crystal & space group & case & observed & functional & result \\
\hline
vacancy-ordered double perovskite K$_2$TiCl$_6$ & - & - & volume = 26.08 Å³/atom (diffraction) & r2SCAN+rVV10 & cell volume per atom 25 Å3/atom \\
DyGa$_2$Te$_2$ & P$\bar{3}$m1, #164 & - & - & r2SCAN meta-GGA & cell volume per atom 31 Å3/atom \\
RbKLiP (0001) surface & P$\bar{3}$m1, #164 & - & - & HSE06, with the vacuum from r2SCAN+rVV10 & HSE06 ionization potential of the most stable surface 1.57 eV; E$_{vac}$ − E$_C$ (HSE06) 0.36 eV \\
CsRaPt$_4$ & F$\bar{4}$3m, #216 & - & - & r2SCAN+rVV10 & E$_{form}$ -0.4 eV per atom \\
Ba$_2$MoO$_5$ & Pnma, #62 & - & - & r2SCAN meta-GGA & density 6.12 g/cm³; decomposition energy (negative if stable) -31 meV atom⁻¹; cohesive energy of the solid 5.81 eV per atom \\
Y$_3$ThP$_4$ & Pm$\bar{3}$m, #221 & species: H2O & - & r2SCAN meta-GGA & exothermicity of the H$_2$O uptake reaction 2.50 eV per molecule; first-step gravimetric H$_2$O capacity 1.2 % \\
KYSiS$_4$ & P2$_1$, #4 & - & - & an estimate of the light of Eu²⁺ (r2SCAN+U ΔSCF and a learned potential's force constants for a structure that it relaxed and DFT didn't) & predicted Stokes shift ΔS for Eu²⁺ 0.23 eV; estimated FWHM of the Eu²⁺ emission band at room temperature 187 meV \\
CaSm$_2$CF$_4$ & R$\bar{3}$m, #166 & - & - & r2SCAN meta-GGA & Wulff-averaged surface energy 0.60 J/m²; dominant facet family's share of the equilibrium crystal shape (ECS) area 58 %; degree of flatness of the equilibrium particle shape 1.77; elongation of the Wulff shape 1; equilibrium morphology sphericity 0.80; formation energy of a 5-nanometer particle -3.145 eV per atom \\
La$_2$IrGe$_2$ & Cmcm, #63 & - & - & r2SCAN+rVV10 & E$_{form}$ -0.9 eV per atom \\
KLiTe & P4/nmm, #129 & - & - & r2SCAN+rVV10 & E$_{form}$ -1.3 eV per atom \\
rock-salt YO & - & - & - & DFT (PBE) & density 6.21 g/cm³; decomposition energy (negative if stable) 201 meV atom⁻¹; cohesive energy of the solid 6.43 eV per atom; N(E$_F$) 0.41 per eV per atom \\
Ge:B ([B] = 10^18.5 cm⁻³) grown at 700 °C & - & - & - & VASP (PBEsol with hybrid band edges) & log10 of the p-type carrier density in 1/cm³ 18.50; thermal ionisation energy of the acceptor 0.00688 eV; log10 dopant solubility [cm^-3] 18.62; supersaturation expressed as a chemical potential difference -0.0340 eV \\
RaCu$_2$S$_2$ & C2/m, #12 & - & - & r2SCAN meta-GGA & net magnetic moment μ 0.0 Bohr magnetons per atom \\
Rh$_6$AsP$_2$ & I4/mmm, #139 & - & - & r2SCAN meta-GGA & density 9.66 g/cm³; decomposition energy (negative if stable) 9 meV atom⁻¹; cohesive energy of the solid 5.43 eV per atom; N(E$_F$) 0.32 per eV per atom \\
TlCl$_3$ (001) surface & C2/m, #12 & - & - & r2SCAN+rVV10 & γ$_{surf}$ 0.1 J/m² \\
BaTh2Au2 intermetallic & I4/mmm & - & - & r2SCAN meta-GGA & density 11.09 g/cm³; decomposition energy (negative if stable) -6 meV atom⁻¹; cohesive energy of the solid 4.75 eV per atom; N(E$_F$) 0.74 per eV per atom \\